First-principles data

Calculations on B4P2AsSb (P-4m2) with PET-OMAD-S (machine-learned potential) yield a formation energy of -0.06 eV per atom. Calculations on Y₂Pd₂Ge (Immm) with GGA-PBEsol yield a formation energy of -0.91 eV per atom. With LDA, we obtain for Mg₆CuAl (Amm2) a formation energy of 0.04 eV per atom. With r²SCAN+rVV10, we obtain for ScHfZnSn (P4mm) a formation energy of -0.32 eV per atom. With HSE, we obtain for ordered Cd₀.₄Hg₀.₆S₀.₆Se₀.₄ (Imm2) a formation energy of -0.47 eV per atom. With r²SCAN, we obtain for ordered Cs₂.₅Na₀.₅H₂F (Cmmm) a formation energy of -1.07 eV per atom. With r²SCAN+SOC, we obtain for BaPbC₄N₄S₄ (C2) a formation energy of -0.28 eV per atom. With PET-OMat-S (machine-learned potential), we obtain for Al4N3P (P3m1) a formation energy of -1.03 eV per atom. Calculations on Sr2NiCuP2 (P-6m2) with AM05 yield a formation energy of -0.83 eV per atom. With TM, we obtain for YAgAs (P6₃/mmc) a formation energy of -0.73 eV per atom. With r²SCAN, we obtain for Sn₄CdSeTe₄ (R3m) a formation energy of -0.32 eV per atom. Calculations on InAuNiSn (P3m1) with OFR2 yield a formation energy of -0.24 eV per atom. Calculations on LaMnSbO₆ (P312) with GGA-PBEsol yield a formation energy of -2.22 eV per atom. With HSE, we obtain for anosovite-type tritantalum pentanitride a formation energy of -1.15 eV per atom. As measured, it has a formation enthalpy of -849.8 kJ/mol (powder, high-temperature oxide melt drop solution calorimetry). With mBEEF, we obtain for NiTaF₆ (Fm3̄m) (remark: doubtful: it includes the strain energy of another functional's geometry) a formation energy of -2.79 eV per atom. Calculations on Ag₆InSn (P6̄m2) with r²SCAN yield a formation energy of -0.01 eV per atom. With r²SCAN+rVV10, we obtain for MgWS₄ (C2/c) a formation energy of -0.86 eV per atom. With r²SCAN, we obtain for SnSiGe₅C (Pm) a formation energy of 0.33 eV per atom. With r²SCAN+SOC, we obtain for W3Rh5 (Amm2) (remark: doubtful: it includes the strain energy of another functional's geometry) a formation energy of -0.17 eV per atom. With r²SCAN-L, we obtain for BaZnSn (P63/mmc) (remark: doubtful: it includes the strain energy of another functional's geometry) a formation energy of -0.62 eV per atom. With SevenNet-l3i5 (machine-learned potential), we obtain for InAl₃N₃P (Pm) a formation energy of -0.74 eV per atom. With SCAN+rVV10, we obtain for Y3AlC (Pm-3m) a formation energy of -0.57 eV per atom. With r²SCAN-L, we obtain for SrAuAs (P63/mmc) a formation energy of -0.98 eV per atom. Calculations on PtSi₄C₄Sn (P3m1) with r²SCAN-L yield a formation energy of -0.03 eV per atom.